When a substitutional Ga impurity at the Si site (site 1 of 2) in trigonal TaNbSi2C4 (P3m1) (1 in 8) is calculated with DFT-PBEsol, the lattice constant a is 3.213 Å, the lattice constant c is 10.99 Å, the mean distance from the doped site to its 4 nearest neighbours is 2.044 Å and the change in volume per atom is 1.072 %. When a substitutional Al impurity at the Ge site (site 3 of 3) in monoclinic ordered NiSi0.25Ge0.75 (Pm) (8.33% Al) is calculated with DFT-PBE, the lattice constant a is 5.366 Å, the lattice constant b is 3.418 Å, the lattice constant c is 5.811 Å, the mean distance from the doped site to its 6 nearest neighbours is 2.447 Å and the change in volume per atom is -0.251 %. We ran DFT-PBEsol on a substitutional Hf impurity at the Zr site in trigonal ZrMoN2 (P3m1) (1 in 9) and found that its lattice constant a is 2.979 Å, its lattice constant c is 5.568 Å, its mean distance from the doped site to its 6 nearest neighbours is 2.261 Å and its change in volume per atom is -0.171 %. When W2SeTe3 (P3m1) is calculated with rev-vdW-DF2, the lattice constant a is 3.476 Å and the lattice constant c is 13.85 Å. We ran DFT-r2SCAN on a substitutional Ge impurity at the Ga site (site 2 of 2) in monoclinic GaAlAsSb (Pm) (25% Ge) and found that its lattice constant a is 6.895 Å, its lattice constant b is 4.189 Å, its lattice constant c is 7.249 Å, its mean distance from the doped site to its 4 nearest neighbours is 2.614 Å and its change in volume per atom is 1.031 %. When a substitutional P impurity at the S site (site 4 of 4) in triclinic Sn2S2SeTe (P1) (1 in 8) is calculated with r²SCAN+D3(BJ), the lattice constant a is 3.831 Å, the lattice constant b is 6.774 Å, the lattice constant c is 12.54 Å, the mean distance from the doped site to its 3 nearest neighbours is 2.599 Å and the change in volume per atom is -0.803 %. When As substituting for Si (site 4 of 5) in Si5C3 (Pm) (1 in 20) is calculated with DFT-r2SCAN, the lattice constant a is 5.702 Å, the lattice constant b is 3.211 Å, the lattice constant c is 5.881 Å, the mean distance from the doped site to its nearest neighbour is 1.951 Å and the change in volume per atom is 0.862 %. We ran DFT-PBEsol on NbPSe (Immm) and found that its lattice constant a is 3.429 Å, its lattice constant b is 4.806 Å, its lattice constant c is 12.40 Å, its density is 6.596 g/cm³, its mean distance to the nearest neighbour is 2.507 Å and its shortest distance between two atoms is 2.265 Å. When it is measured, a = 3.462, b = 4.821, c = 12.33 Å (diffraction, on the paper's own axes).